Calculated properties

PtSn, (101̄0) thin film, about 7 Å thick by LDA => DOS near E_F (about ±0.2 eV) 0.483 states/eV per atom
OsCoSb₄ (P2/m) by GGA-PBE (remark: doubtful) => DOS near E_F (about ±0.2 eV) 0.167 states/eV per atom
AuCuSb₂, (101̄0) thin film, about 11 Å thick, with In for the outermost Sb by GGA-PBE (remark: doubtful) => DOS near E_F (about ±0.2 eV) 0.394 states/eV per atom
TiSnSe₄ (C2/m), two-dimensional structure, 1 layer by PBE+D3(BJ) => DOS near E_F (about ±0.2 eV) 0.207 states/eV per atom
VOCl (Pmmn), sheet, 1 layer by GGA-PBEsol => DOS near E_F (about ±0.2 eV) 0.809 states/eV per atom, spin polarization P close to the Fermi level 100 %, highest spin magnetic moment among all atomic sites 1.917 μB
CoNiGeSi (P21) by LDA => DOS near E_F (about ±0.2 eV) 0.479 states/eV per atom
Ge₃Si₃C₂ (P3m1) by GGA-PBE => DOS near E_F (about ±0.2 eV) 0.276 states/eV per atom
HfZrSi₂ (Pmn2₁), (100) surface, 3.8 Å film by PW91 => DOS near E_F (about ±0.2 eV) 0.587 states/eV per atom
TiNbCu₄ (Amm2), (110) surface, 3.8 Å film by WC => DOS near E_F (about ±0.2 eV) 0.879 states/eV per atom
eta2-AlCu, (100) surface, 6.0 Å film by r²SCAN (remark: doubtful) => DOS near E_F (about ±0.2 eV) 0.352 states/eV per atom
TiSSe (P3m1), sheet, 2 layers by LDA => DOS near E_F (about ±0.2 eV) 0.252 states/eV per atom
SnP (P3̄m1) by BLYP => DOS near E_F (about ±0.2 eV) 0.119 states/eV per atom
SrAu₂ (P6/mmm), (112̄0) surface, 7.2 Å film by WC => DOS near E_F (about ±0.2 eV) 0.271 states/eV per atom
Ag, (111) thin film, about 10 Å thick, with Al for the outermost Ag by GGA-PBE => DOS near E_F (about ±0.2 eV) 0.399 states/eV per atom
Mo₄Re (C2/m), (100) surface, 6.4 Å film by optB88-vdW => DOS near E_F (about ±0.2 eV) 1.217 states/eV per atom
MoCrB₂ (I4₁md) by GGA-PBE => DOS near E_F (about ±0.2 eV) 0.487 states/eV per atom
δ′-Ti₂N (I4₁/amd), (110) surface, 4.4 Å film by GGA-PBEsol => DOS near E_F (about ±0.2 eV) 1.253 states/eV per atom
CuSnO₂ (P4mm), two-dimensional structure, 2 layers by PBEsol+D3(BJ) (remark: doubtful) => DOS near E_F (about ±0.2 eV) 0.334 states/eV per atom
bcc Fe (Im-3m), (111) surface, 4.1 Å film by GGA-PBE (remark: doubtful) => DOS near E_F (about ±0.2 eV) 1.025 states/eV per atom
La, (0001) film, about 9 Å thick, with Ca for the outermost La by GGA-PBE (remark: doubtful: the average over energy may be far from the value at the Fermi level itself, and can even change the other way) => DOS near E_F (about ±0.2 eV) 2.426 states/eV per atom
TiTaAlC (P6₃mc), (112̄0) surface, 7.7 Å film by GGA-PBE => DOS near E_F (about ±0.2 eV) 0.624 states/eV per atom
ZrSi₂ (Cmcm), (001) surface, 9.1 Å film by GGA-PBEsol => DOS near E_F (about ±0.2 eV) 0.374 states/eV per atom
TaSe₂ (P6₃/mmc), two-dimensional structure, 1 layer by optB88-vdW => DOS near E_F (about ±0.2 eV) 0.816 states/eV per atom
Mn3Si (Fm-3m), (110) surface, 7.9 Å film by RPBE (remark: doubtful) => DOS near E_F (about ±0.2 eV) 0.933 states/eV per atom, highest spin magnetic moment among all atomic sites 2.048 μB
PdSb₂ (Pa3̄), (001) surface, 6.5 Å film by rev-vdW-DF2 (remark: doubtful) => DOS near E_F (about ±0.2 eV) 0.270 states/eV per atom
L10 NiPt (P4/mmm) by GGA-PBE => DOS near E_F (about ±0.2 eV) 1.477 states/eV per atom, average Fermi velocity 3.224 10⁵ m/s, spin polarization P close to the Fermi level -55.07 %, highest spin magnetic moment among all atomic sites 0.737 μB [lab value: Ni0.5Pt0.5 (alloy, Fm-3m): ordered moment = 0.28 μB (for Ni, magnetic diffuse neutron scattering)]
Au3Mg2 (P-3m1), (0001) surface, 16.8 Å film by GGA-PBEsol (remark: doubtful) => DOS near E_F (about ±0.2 eV) 0.378 states/eV per atom
IrPtSi₂ (Pmc2₁) by optB88-vdW => DOS near E_F (about ±0.2 eV) 0.148 states/eV per atom
TiS₂ (P3̄m1), two-dimensional structure, 3 layers by GGA-PBEsol (remark: doubtful) => DOS near E_F (about ±0.2 eV) 0.164 states/eV per atom
TiSi (Cmmm), (010) surface, 4.1 Å film by revPBE => DOS near E_F (about ±0.2 eV) 0.521 states/eV per atom
Ta₂Nb₂C₃ (R3m) by GGA-PBEsol => DOS near E_F (about ±0.2 eV) 0.368 states/eV per atom
CoFe (Cmmm), (010) surface, 16.2 Å film by GGA-PBE => DOS near E_F (about ±0.2 eV) 0.883 states/eV per atom, spin polarization P close to the Fermi level -63.92 %, highest spin magnetic moment among all atomic sites 2.848 μB